DFT results

hexagonal YNi₂Al₃ [P6/mmm], (112̄0) biaxial strain, ε = -4.5%
functional: PBEsol
atomic volume: 14.7 Å³/atom

In3P2As [P3m1]
functional: PBE+D3
atomic volume: 27.1 Å³/atom

tetragonal BaSrTi₂O₆ [P4mm], uniaxial [100] strain of +1.2%
functional: r2SCAN+D3(BJ)
atomic volume: 12.4 Å³/atom

tetragonal HfTiO₄ [P4̄m2], P = 5 GPa
functional: SevenNet-0 (machine-learned potential)
atomic volume: 10.3 Å³/atom

orthorhombic TiSi [Cmmm]
functional: PBE
atomic volume: 14.6 Å³/atom

trigonal Sn₃N₄ [P31c]
functional: LDA
atomic volume: 16.6 Å³/atom

B2 TiRu, P = 3 GPa
functional: MACE-MPA-0 (machine-learned potential)
atomic volume: 14.4 Å³/atom
experiment: TiRu (Pm-3m) at ambient pressure: volume = 14.42 Å³/atom (diffraction)

orthorhombic Nb₂O₅ [Cmmm]
functional: r2SCAN+rVV10
atomic volume: 13.7 Å³/atom
experiment: Nb2O5 (C2/c): volume = 11.91 Å³/atom (diffraction)

tetragonal Pb₂ZrTiO₆ [P4/mmm]
functional: SevenNet-0 (machine-learned potential)
atomic volume: 13.8 Å³/atom

SnSi2C3 [I-4m2], +1.2% biaxial strain in the (001) plane
functional: PBEsol
atomic volume: 12.2 Å³/atom

face-centered cubic Pt
functional: r2SCAN+rVV10
atomic volume: 15.2 Å³/atom
experiment: volume = 15.08 Å³/atom (diffraction)

hexagonal Li₃Sb
functional: PBEsol+D3
atomic volume: 18.6 Å³/atom
experiment: volume = 19.88 Å³/atom (diffraction)

SnCSi6 [R3m]
functional: GFN1-xTB (tight binding)
atomic volume: 19.8 Å³/atom

orthorhombic GeSc₂SeTe₃ [Imm2], uniaxial [001] strain of -0.75%
functional: PBEsol
atomic volume: 26.4 Å³/atom

rhombohedral MgScAlO₄ [R3m]
functional: rigid-ion Morse (force field)
atomic volume: 10.8 Å³/atom

rhombohedral Si₂CGe [R3m], (0001) biaxial strain, ε = +1.5%
functional: GFN1-xTB (tight binding)
atomic volume: 18.0 Å³/atom

rhombohedral In₃AlO₆ [R3]
functional: LDA
atomic volume: 11.3 Å³/atom

quartz (SiO₂) [P3₁21]
functional: PBEsol
atomic volume: 12.1 Å³/atom
experiment: volume = 13.03 Å³/atom (diffraction)

rhombohedral Cd₂SiGeO₆ [R3]
functional: LDA
atomic volume: 10.6 Å³/atom

cubic Cs₃LuBr₆ [Fm3̄m], P = 0.5 GPa
functional: PBEsol
atomic volume: 42.6 Å³/atom

monoclinic WMo₃Si₈ [C2/m], (001) biaxial strain, ε = -1.6%
functional: PBEsol
atomic volume: 13.0 Å³/atom

MgCd2ZnO4 [Pm], +1% uniaxial strain along [001]
functional: PBEsol
atomic volume: 13.8 Å³/atom

TaRuN2 [P-6]
functional: MACE-MPA-0 (machine-learned potential)
atomic volume: 10.8 Å³/atom

trigonal LaYO₃ [P3̄m1], (101̄0) biaxial strain, ε = +1%
functional: MACE-MPA-0 (machine-learned potential)
atomic volume: 15.3 Å³/atom

monoclinic FeNiB₂ [P2₁/m], uniaxial [001] strain of -0.8%
functional: PBEsol
atomic volume: 7.7 Å³/atom

TaNbP2 [Imm2], +2% biaxial strain in the (100) plane
functional: WC
atomic volume: 16.0 Å³/atom

Au3Ag3Bi2 [Pmm2]
functional: PBEsol
atomic volume: 20.4 Å³/atom

gamma′-TiNi₃
functional: revPBE
atomic volume: 12.0 Å³/atom
experiment: TiNi3 (P63/mmc): volume = 11.67 Å³/atom (diffraction)

hexagonal ScGa₃N₄ [P6̄m2], P = 3 GPa
functional: PET-OMat-S (machine-learned potential)
atomic volume: 11.8 Å³/atom

monoclinic HfTiS₄ [P2₁/m]
functional: MACE-MPA-0 (machine-learned potential)
atomic volume: 19.1 Å³/atom

rhombohedral ReSTe [R3m]
functional: LDA
atomic volume: 19.9 Å³/atom
experiment: ReSTe (F-43m): volume = 21.19 Å³/atom (diffraction)

gamma-Zn₃P₂O₈ [P2₁/c], uniaxial [010] strain of -1%
functional: PET-OMAD-S (machine-learned potential)
atomic volume: 12.3 Å³/atom
experiment: unstrained Zn3P2O8 (C2/c): volume = 12.80 Å³/atom (diffraction)